DFT results

We ran SevenNet-l3i5 (machine-learned potential) on PtCd$_2$Zn [P4/mmm] (uniaxial strain ε = -2% along [001]) and found that its cell volume per atom is 18.3 Å^3/atom.

We ran PET-OMat-S (machine-learned potential) on HfW3Si3Ge [Pm] and found that its cell volume per atom is 15.3 Å^3/atom.

When ordered Ge$_{1.5}$Si$_{1.5}$N$_4$ [R$\bar{3}$m] is calculated with rev-vdW-DF2, the cell volume per atom is 9.2 Å^3/atom.

We ran PET-OMAD-S (machine-learned potential) on NbAl5 [P6322] and found that its cell volume per atom is 15.9 Å^3/atom.

We ran CHGNet 0.3.0 (machine-learned potential) on RuGa [P4/mmm] (under 3 GPa) and found that its cell volume per atom is 13.7 Å^3/atom. Measurements on RuGa (Pm-3m) at ambient pressure find a volume of 13.64 Å³/atom (diffraction).

We ran MACE-MPA-0 (machine-learned potential) on TiSnO$_4$ [Pmma] and found that its cell volume per atom is 27.4 Å^3/atom.

We ran MACE-MPA-0 (machine-learned potential) on CsCl-type MgGd and found that its cell volume per atom is 27.9 Å^3/atom. In experiments on MgGd (Pm-3m), the volume is 27.96 Å³/atom (diffraction).

When GeSi3 [P2/m] (-0.8% biaxial strain in the (100) plane) is calculated with GFN1-xTB (tight binding), the cell volume per atom is 22.3 Å^3/atom.

We ran PET-OMat-S (machine-learned potential) on Au$_7$Ag$_3$Sn$_2$Bi$_3$ [P3m1] and found that its cell volume per atom is 23.7 Å^3/atom.

When FeNiSi$_2$ [P2$_1$] (-3% equibiaxial strain in (001)) is calculated with GGA-PBE, the cell volume per atom is 10.7 Å^3/atom.

We ran PET-OMat-S (machine-learned potential) on Ti2WAl9 [P4/mmm] and found that its cell volume per atom is 15.6 Å^3/atom.

We ran WC on CdZnSn$_2$O$_6$ [R3] and found that its cell volume per atom is 12.3 Å^3/atom.

We ran GGA-PBE on ordered Si$_{0.5}$Ge$_{0.5}$ [Pmc2$_1$] and found that its cell volume per atom is 22.1 Å^3/atom.

We ran GGA-PBEsol on Pb$_2$SnNb$_3$O$_9$ [P$\bar{3}$m1] (uniaxial strain ε = -1% along [11$\bar{2}$0]) and found that its cell volume per atom is 13.1 Å^3/atom.

We ran GGA-PBEsol on CuO [P6$_3$mc] and found that its cell volume per atom is 11.0 Å^3/atom. In experiments on CuO (C2/c), the volume is 10.13 Å³/atom (diffraction).

We ran GGA-PBE on Fe$_2$O$_3$ [R$\bar{3}$c] (uniaxial strain ε = +0.5% along [1$\bar{1}$00]) and found that its cell volume per atom is 8.7 Å^3/atom. As measured, unstrained Fe2O3 (R-3c) has a volume of 10.06 Å³/atom (diffraction).

We ran MACE-MPA-0 (machine-learned potential) on A15 Ta3Si [Pm-3n] and found that its cell volume per atom is 16.2 Å^3/atom.

We ran GGA-PBEsol on Ni$_3$Al$_4$ [C2/m] and found that its cell volume per atom is 14.0 Å^3/atom.

We ran GGA-PBEsol on VO2 [Imma] (no spin) and found that its cell volume per atom is 15.0 Å^3/atom. In the lab, VO2 (P21/c) shows a volume of 9.79 Å³/atom (diffraction).

When ordered In$_{0.25}$Ga$_{0.75}$S [P3m1] (-1% equibiaxial strain in (0001)) is calculated with r2SCAN+D3(BJ), the cell volume per atom is 22.3 Å^3/atom.

When AlGa3PAs3 [Pm] is calculated with SevenNet-l3i5 (machine-learned potential), the cell volume per atom is 22.9 Å^3/atom.

We ran LDA on ordered SnTe$_{0.5}$S$_{0.5}$ [P4/mmm] and found that its cell volume per atom is 27.1 Å^3/atom.

When orthorhombic ZnSiN2 [Pna21] is calculated with PET-OMAD-S (machine-learned potential), the cell volume per atom is 10.3 Å^3/atom.

When Al$_2$GaAs$_3$ [I$\bar{4}$m2] is calculated with LDA, the cell volume per atom is 22.4 Å^3/atom.